Calculated properties

Calculations on Ga4PS4Sb3 (space group Cm) with PET-OMat-S (machine-learned potential) (remark: doubtful: it relaxed to a cell whose proportions differ from the given one's by over 8%) yield a ΔE_f of -0.35 eV atom⁻¹. Calculations on an atomically thin sheet of BiClTe with DFT-PBEsol (remark: doubtful) yield an E_vac − E_CBM of 4.10 eV. With r²SCAN+rVV10, we obtain for SnGeO2 (space group Pc) (+1% biaxial strain in the (010) plane) a cell volume per atom of 17.4 A^3/atom. Calculations on C5H6N2O5 (space group P-1) (at 2 GPa) with r²SCAN0 yield a computed minimum direct energy gap of 4.647 eV. With PET-OMat-S (machine-learned potential), we obtain for Be3Hg5S7Se (space group P3m1) a ΔE_f of -0.32 eV atom⁻¹. Calculations on LiNaSSe3V2 (space group C2/m) (+3% biaxial strain in the (001) plane) with MACE-MPA-0 (machine-learned potential) yield a ΔE vs. the undeformed cell of 10.18 meV/atom and a mean in-plane stress σ_∥ (positive = tensile) of 2.776 GPa. Calculations on Co7Mo6 (space group R-3m) (+0.8% uniaxial strain along [0001]) with DFT-r2SCAN yield a cell volume per atom of 12.9 A^3/atom. In experiments on unstrained Co7Mo6 (R-3m), the volume is 12.90 Å³/atom (diffraction). Calculations on Ca3OSi (space group Pnma) (-0.75% uniaxial strain along [100]) with vdW-DF2 yield a cell volume per atom of 21.7 A^3/atom. Measurements on unstrained Ca3OSi (Pnma) find a volume of 20.98 Å³/atom (diffraction).